DFT (r2SCAN) gives MnRhSi (Pnma, No. 62) a modulus of rigidity (G) of 77 GPa and an E of 198 GPa.
r²SCAN+rVV10 predicts that niccolite (NiAs) (spin polarization neglected) has a volume per atom of 13.9 Å³ per atom. Measurements on NiAs (P63/mmc) find a volume of 14.07 Å³/atom (diffraction).
r²SCAN+DMFT at 600 K with a fixed double counting, paramagnetic predicts that Ti2Al4C5 (R-3m) has an E$_{g}$ (DMFT, paramagnetic) of 0.0 eV, a ratio of the DMFT effective mass to the band mass of 1.04, a largest equal-time local moment ⟨m_z²⟩^(1/2) from dynamical mean-field theory (DMFT) of 1.47 Bohr magnetons and a largest long-lived local moment of the paramagnet along a single axis from dynamical mean-field theory of 0.00 Bohr magnetons.
r²SCAN+rVV10 predicts that FeGeS$_{2}$ (P$\bar{1}$, No. 2) has a magnetic moment per atom of 0.01 μB per atom.